1. rock-salt YP (space group Fm-3m): DFT (PBE) mean atomic volume 22.7 Å^3/atom; vs experiment: volume = 22.57 Å³/atom (diffraction)
2. Cd3SeTe2 (space group Cm, No. 8), -1% strain applied along the [001] axis: MACE-MPA-0 (machine-learned potential) elastic strain energy 0.211 meV atom⁻¹, axial stress under uniaxial loading (tensile positive) -0.193 GPa
3. L12 NbRu3 (space group Pm-3m, No. 221), -1.6% equibiaxial strain in (001): DFT (PBEsol) mean atomic volume 14.1 Å^3/atom
4. LaScO3 (space group P3m1, No. 156), P = 8 GPa: DFT (PBEsol) calculated smallest direct gap 3.974 eV; vs experiment: LaScO3 (Pnma) at ambient pressure: band gap = 6.0 eV (onset of optical conductivity)
5. AgCuIn2Se4 (space group Aem2, No. 39): hybrid DFT (HSE06) (remark: doubtful: it includes the strain energy of another functional's geometry) E − E(I-4 ordering) 37.28 meV atom⁻¹
6. InCu7O4 (space group C2/m), -0.5% uniaxial strain along [001]: HSE06+D4 calculated bandgap energy 1.34 eV
7. ordered Hf0.5Zr1.5CrN3 (space group P-3m1, No. 164): MACE-MPA-0 (machine-learned potential) Hill-averaged shear modulus G_H 108.1 GPa, polycrystalline Young's modulus (Hill) 275.2 GPa, elastic stiffness c11 357.6 GPa, elastic stiffness c12 84.71 GPa, elastic stiffness c13 129.7 GPa, elastic stiffness c33 437.3 GPa
8. NbMo3N4 (space group P-3m1, No. 164): DFT (PBEsol) (remark: doubtful: it includes the strain energy of another functional's geometry) E − E(P-6m2 order, 12% unlike pairs) -1.527 meV atom⁻¹
9. Cu2CdHfO4 (space group C2/m, No. 12), ε_biax = +3% in the (001) plane, all other strains zero: MACE-MPA-0 (machine-learned potential) elastic strain energy 23.98 meV atom⁻¹, mean in-plane stress σ_∥ (positive = tensile) 8.129 GPa
10. Pb2HfTiO6 (space group I4/m), -1.6% biaxial strain in the (001) plane: PET-MAD-S 1.6+D3(BJ) (machine-learned potential) elastic strain energy 6.223 meV atom⁻¹, mean in-plane stress σ_∥ (positive = tensile) -4.944 GPa
11. PbZn2PSb (space group P4mm, No. 99): DFT (PBE) (remark: doubtful) N(E) within ~0.2 eV of E_F 0.401 states/eV per atom
12. ordered Na0.5Li0.5BaAs (space group P-62m, No. 189): PBE+D3(BJ) electron band mass 0.23 mₑ
13. ordered GaSe0.5S0.5, two-dimensional structure, in-plane strain: -1%, biaxial: HSE06@PBE calculated bandgap energy 3.15 eV
14. HfGe4SiN8 (space group C2/m, No. 12): DFT (PBEsol) calculated bandgap energy 0.96 eV
15. PbSrTi2O6 (space group P4/mmm, No. 123), P = 5 GPa: DFT (r2SCAN) (remark: doubtful) electron band mass 0.65 mₑ
16. CuAlAsCl (space group R3m, No. 160), +1.2% equibiaxial strain in (0001): vdW-DF-cx electron band mass 0.19 mₑ